Q: What does HSE06 hybrid DFT give for LaAuCdSb2 in P3m1?
A: The wavenumber of the lowest-lying optical phonon at the Brillouin zone centre (negative if imaginary) is 49.47 1/cm.

Q: What does DD-RSH-CAM give for tetragonal ordered BeCd0.5Zn0.5Te2 in I-4?
A: The computed minimum direct band gap is 3.083 eV.

Task: estimate the HSE06 hybrid DFT result for trigonal BaIrPdO6 in P312 (-0.8% equibiaxial strain in (0001)).
Answer: average volume per atom 14.9 Å³ per atom

Q: What does rVV10 give for trigonal TaWS2Se2 in P3m1?
A: The average volume per atom is 20.7 Å³ per atom.

Q: What does PET-OMAD-S (machine-learned potential) give for In2Ga2NAs3 in Cm?
A: The bulk modulus is 71 GPa.

Q: What does HSE06 hybrid DFT give for hexagonal YInO3 in P6_3/mmc?
A: The wavenumber of the lowest-lying optical phonon at the Brillouin zone centre (negative if imaginary) is 39.04 1/cm.

Q: What does HSE06 hybrid DFT give for monoclinic Ba2SrMgS4 in P2/m (remark: doubtful: it includes the strain energy of another functional's geometry)?
A: The E_f is -1.99 eV atom⁻¹.

Q: What does AM05 give for hcp Ti (remark: without LO-TO splitting)?
A: The highest phonon wavenumber at q = 0 (without LO–TO splitting) is 195 1/cm.

Q: What does DFT (PBEsol) give for Ba3Ca2As4 in C2/m?
A: The wavenumber of the lowest-lying optical phonon at the Brillouin zone centre (negative if imaginary) is 30.31 1/cm.

Task: estimate the PET-OMAD-S (machine-learned potential) result for monoclinic ordered Ge0.25Si0.75 in P2/m.
Answer: isotropic shear modulus μ (Hill approximation) 47.79 GPa, E_VRH 120.1 GPa, Poisson's ratio (Voigt–Reuss–Hill average) 0.257, Vickers hardness H_V from an empirical formula 7.217 GPa, polycrystalline longitudinal sound velocity 6.798 km/s and v_t (polycrystal) 3.889 km/s

Task: estimate the DFT-LDA result for monoclinic Sn2ZnN in C2/m.
Answer: density of states N(E) averaged over approximately E_F ± 0.2 eV 0.311 states/eV per atom and Fermi velocity averaged over the Fermi surface 9.190 10⁵ m/s

Q: What does r2SCAN meta-GGA give for trigonal RbCaSbI6 in P312 (+0.75% equibiaxial strain in (0001))?
A: The E_strain is 0.319 meV/atom and the mean in-plane stress (negative in compression) is 0.145 GPa.

Q: What does PET-OMat-S (machine-learned potential) give for trigonal HfPd2P2 in P-3m1?
A: The second-order elastic constant C44 is 62.10 GPa, the Poisson's ratio (Voigt–Reuss–Hill average) is 0.330, the polycrystalline longitudinal sound velocity is 4.997 km/s, the v_t (polycrystal) is 2.515 km/s and the Debye temperature Θ_D from the average sound velocity is 329.6 K.

Q: What does r2SCAN meta-GGA give for orthorhombic Rh3Ag in Cmmm (at the lattice parameters of Pd3Ag)?
A: The mean nearest-neighbor separation is 2.765 Å and the average Rh-site bond length (12 nearest neighbors) is 2.795 Å.

Task: estimate the r²SCAN+D3(BJ) result for La4O2Te3S in Cm (remark: doubtful).
Answer: mean electronic dielectric constant ε_∞ 7.325 and orientationally averaged refractive index in the long-wavelength limit 2.706

Q: What does r²SCAN-L give for orthorhombic Ba2ScO3 in Immm (+1.5% strain applied along the [001] axis)?
A: The density of states N(E) averaged over approximately E_F ± 0.2 eV is 0.126 states/eV per atom, the E_strain is 1.528 meV/atom and the uniaxial normal stress (compression negative) is 1.887 GPa.

Q: What does HSE06 hybrid DFT give for monoclinic Pb3Sn2CdTe6 in C2/m?
A: The computed minimum direct band gap is 0.933 eV.

Q: What does vdW-DF-cx give for monoclinic LuHTeSe in Pm?
A: The directionally averaged hole effective mass (harmonic mean) is 0.298 mₑ.

Task: estimate the rVV10 result for monoclinic PdGeS3 in C2/m.
Answer: average volume per atom 22.0 Å³ per atom

Q: What does DFT (PBEsol) give for monoclinic ordered BeHg0.5Zn0.5Se2 in Cm?
A: The average volume per atom is 20.9 Å³ per atom.

Q: What does HSE06 hybrid DFT give for monoclinic K3Al2GaSb3H3 in Cm?
A: The computed band-gap energy is 2.10 eV.

Task: estimate the DFT (PBEsol) result for tetragonal Ag2NiAl3 in P4/mmm.
Answer: second-order elastic constant C33 134.4 GPa, second-order elastic constant C44 60.98 GPa, orientationally averaged unscreened plasma frequency 6.202 eV, in-plane Drude plasma frequency 6.462 eV, ω_p ∥ c 5.646 eV and direction-averaged ρλ 14.01 10⁻¹⁶ Ω m²

Q: What does r²SCAN+D3(BJ) give for trigonal ordered Mg0.125Zn0.875O in P3m1 (-3% equibiaxial strain in (0001))?
A: The mean electronic dielectric constant ε_∞ is 4.067 and the orientationally averaged refractive index in the long-wavelength limit is 2.017.

Task: estimate the HSE06 hybrid DFT result for rhombohedral Pb4SnS5 in R-3m.
Answer: computed band-gap energy 0.58 eV
In experiments on Pb0.8Sn0.2S (alloy, Pnma), the band gap is 1.22 eV (295 K, diffuse reflectance).

Q: What does r2SCAN meta-GGA give for D022 VNi3 (shear strain of +1.12% between the [100] and [001] directions)?
A: The mean nearest-neighbor separation is 2.467 Å, the shortest Ni–X distance (X in the first shell) is 2.467 Å and the distance from nickel to the furthest atom in its first coordination sphere is 2.509 Å.

Q: What does DFT (PBEsol) give for B20 NiSi in P2_13 (-1% equibiaxial strain in (001))?
A: The average volume per atom is 11.1 Å³ per atom.
Experiment gives unstrained NiSi (Pnma) a volume of 12.09 Å³/atom (diffraction).

Q: What does DFT (PBEsol) give for monoclinic HgGa2S2Se2 in C2 (under an applied pressure of 2 GPa)?
A: The average volume per atom is 22.7 Å³ per atom.

Task: estimate the DFT (PBEsol) result for AgIr2Cu in P4/mmm.
Answer: direction-averaged ρλ 5.177 10⁻¹⁶ Ω m², ρλ perpendicular to the c-axis 4.373 10⁻¹⁶ Ω m², product of resistivity and electron mean free path along the c direction 8.182 10⁻¹⁶ Ω m², Poisson's ratio (Voigt–Reuss–Hill average) 0.377, polycrystalline longitudinal sound velocity 4.410 km/s and v_t (polycrystal) 1.961 km/s

Task: estimate the PET-OMat-S+D3(BJ) (machine-learned potential) result for InGa3Te2Se2 in R3m (+1% biaxial strain in the (0001) plane).
Answer: wavenumber of the lowest-lying optical phonon at the Brillouin zone centre (negative if imaginary) 21.11 1/cm

Q: What does AM05 give for rhombohedral ordered Mg0.4Cd0.4Hg0.2Te in R3m (-2.4% equibiaxial strain in (0001))?
A: The E_strain is 8.895 meV/atom and the mean in-plane stress (negative in compression) is -1.731 GPa.

Task: estimate the DFT (PBEsol) result for wurtzite MgTe (under an applied pressure of 3 GPa).
Answer: wavenumber of the lowest-lying optical phonon at the Brillouin zone centre (negative if imaginary) 27.71 1/cm, average lattice thermal conductivity at 300 K 3.144 W/mK, κ_ph(300 K) perpendicular to the c axis 2.908 W/mK, phonon thermal conductivity along the c-axis at 300 K 3.616 W/mK and mean κ_lat of the monoisotopic crystal at T = 300 K 3.197 W/mK

Q: What does PET-OMat-S (machine-learned potential) give for orthorhombic Ca2AlSi3 in Imm2?
A: The E_f is -0.37 eV atom⁻¹.